Benchmark for Ag2HgO2 (P43212)

Volume. Calculations give 17.3 Å³/atom with PBE, 15.89 Å³/atom with HSEsol, 16.2 Å³/atom with r2SCAN, 15.66 Å³/atom with r2SCAN+rVV10 and 17.29 Å³/atom with HSE06. In the lab it is 16.05 Å³/atom (diffraction).